Computed values

Zr₃SiC (Pm-3m) by AM05 => DOS near EF (about ±0.2 eV) 0.763 states/eV per atom
Ti₂HfC₃ (P-3m1) by r2SCAN => atomic volume 13.1 Å³/atom
NiCN₂ (R-3m), (0001) in-plane biaxial strain of -3% by PBEsol => atomic volume 8.9 Å³/atom [expt.: unstrained NiCN2 (P63/mmc): volume 9.98 Å³/atom (293 K, diffraction)]
Sn₃Si₂ (Imm2) by PBEsol => K0 56 GPa